Simulation summary

At the HSE06 level, ZrSn2Se4 [Pbam] shows a computed minimum direct band gap of 1.05 eV and a computed band-gap energy (incl. SOC) of 0.99 eV.

At the r²SCAN level, Hf6CoGa2 [P-62m] shows a bulk modulus of 127 GPa.

According to r²SCAN, Th7Co3 [P63mc] (remark: another defect is cheaper) has a lowest antisite pair formation energy of 3.33 eV.

At the r2SCAN+rVV10 level, Hg4Te3S [P-43m] shows a volume per atom of 32 Å³/atom.

At the r²SCAN level, Mg3Au [P63/mmc] shows a net magnetization of 0.0 μB/atom.

According to r2SCAN+rVV10, NaLi2AsO4 [Pmn21] has an electron DOS mass of 0.52 mₑ, a m*_DOS,h of 4.77 mₑ, a minimum interband spacing to the next-higher band over near-edge electron states of 1.97 eV, an electron effective mass in the lightest direction of 0.51 mₑ, a m*_e along the heaviest axis of 0.55 mₑ and a magnitude of the exchange splitting of the conduction band edge of 0.00 eV.

According to r²SCAN, HoRh2Si2 [I4/mmm] (remark: 4f moments left out) has a net magnetization of 0.0 μB/atom.

According to r2SCAN+rVV10, against HSE06's band edges, the Co_Cu defect in Cu3Ga3Te4Se2 [C2] has a defect donor level below the conduction band edge of 0.89 eV, a distance of the deepest charge transition level from the closer band edge of 0.42 eV, a defect-related photoluminescence (PL) peak energy of 0.79 eV and a classical carrier capture barrier ΔE_b of 1.69 eV.

At the r2SCAN+rVV10 level, NaC6H3O5N2·H2O [C2] (remark: no self-trapped carrier was found) shows a self-trapped hole (STH) binding energy of 0.00 eV.

In experiments on Ce3Te4 (I-43d), the ordered moment is 0.66 μB (for Ce, at 1.5 K, by neutron diffraction, on a powder). At the r²SCAN level, Ce3Te4 [I-43d] (remark: the magnetic order is undecided) shows a largest atomic magnetic moment of 1.23 Bohr magnetons, a magnetization of 0.20 T, an abs((N_↑ − N_↓)/(N_↑ + N_↓)) at E_F of 98 % and a magnetic energy difference ΔE = E_other − E_FM (lowest-energy other order) of 14 meV per magnetic atom.

According to r²SCAN, CeIrSi(110) [P213] has an E_vac − E_F of 2.6 eV.

According to r²SCAN, LaNi2Rh3 [Cmmm] has a crystal density of 9.75 g/cm³, a cohesive energy E_c of 5.22 eV/atom and a DOS at E_F of 1.168 per eV per atom.

At the r2SCAN+rVV10 level, Cs2SbF5 [Cmcm] shows a formation energy of -2.9 eV/atom.

According to HSE06, AgIn2AsSe2 [I-4m2] has a computed minimum direct band gap of 0.54 eV.

At the r²SCAN level, Ag16PbMg7O32 [I-4] (no spin) shows a formation energy of -0.8 eV/atom.

According to r²SCAN, FeRh6B3(100) [Cm] has a surface energy per unit area of 2.1 J m⁻².

According to r²SCAN, Sc16Cu32Ga15As [Im-3m] has a volume per atom of 14 Å³/atom.

According to r2SCAN+rVV10, SrCu2O2(100) [I41/amd] has a surface energy per unit area of 0.9 J m⁻².

At the r²SCAN level, Ir2InB2(101) [I4/mmm] shows a surface energy per unit area of 1.5 J m⁻².

At the r2SCAN+rVV10 level, AgAl3As2Te2 [P-4m2] (remark: or more) shows a hole effective mass in the heaviest direction of 50 mₑ.

According to r²SCAN, Ba4CaAu2O8 [I4/mmm] has a formation energy of -2.1 eV/atom.

At the r²SCAN level, YMn15Ni16(311) [Fm-3m] shows a surface energy per unit area of 2.0 J m⁻².

According to r²SCAN, Sc4TeS2 [Pnma] (no spin) has a volume per atom of 20 Å³/atom.

At the a hydrogen-like model (on r2SCAN+rVV10's band mass) level, interstitial Li in GaGe2Sb [I-42d] (remark: a hydrogen-like estimate) shows a defect donor level below the conduction band edge of 0.00 eV and a distance of the deepest charge transition level from the closer band edge of 0.00 eV.